Simulation summary

Formula & Space group & System & Method & V/N [Å3/atom] & measured \\
\hline
zirconium tungsten silicide (ZrWSi) & Pnma & - & DFT (r2SCAN) & 17 & - \\
titanium platinum silicide (TiPtSi) & P$\bar{6}$2m & - & rev-vdW-DF2 & 15 & - \\
2H-zinc sulphide & - & biaxially strained by -1% in the (10$\bar{1}$0) plane & PET-OMAD-S (machine-learned potential) & 19 & unstrained ZnS (P63mc): volume 19.81 Å³/atom (diffraction) \\
Ta$_{3}$NbMn$_{2}$ intermetallic & Fmm2 & - & DFT (PBEsol) & 16 & - \\
TaRuZnNi intermetallic & Pmmm & - & BEEF-vdW & 14 & - \\
TiNiPd$_{2}$ intermetallic & P4/mmm & - & DFT (PBEsol) & 13 & - \\
indium aluminum nitride (InAl$_{4}$N$_{5}$) & I$\bar{4}$ & - & PET-OMAD-S (machine-learned potential) & 11 & - \\
Co$_{2}$Cu$_{2}$In$_{2}$TiZr & P$\bar{4}$m2 & biaxially strained by +1.6% in the (110) plane & DFT (LDA) & 14 & - \\
CdHg$_{3}$Se$_{2}$Te$_{2}$ & Cmm2 & - & Stillinger-Weber (force field) & 31 & - \\
PdAu$_{2}$In intermetallic & P4/mmm & - & hybrid DFT (HSE06) & 17 & - \\
vanadium carbide (V$_{4}$C$_{3}$) & Cmmm & - & SCAN+rVV10 & 10 & - \\
Al$_{2}$Se$_{2}$SrTe$_{2}$ & Pnc2 & - & AM05 & 30 & - \\
zirconium hafnium nitride (ZrHfN$_{2}$) & R$\bar{3}$m & - & SCAN+rVV10 & 12 & - \\
ruthenium monosilicide & F$\bar{4}$3m & - & r2SCAN-L & 19 & - \\
Al3GaC2O2 & Fmm2 & -0.8% uniaxial strain along [010] & hybrid DFT (HSE06) & 11 & - \\
sodium hafnium nitride (NaHf$_{2}$N$_{3}$) & P$\bar{3}$m1 & biaxially strained by +1% in the (0001) plane & hybrid DFT (HSE06) & 13 & - \\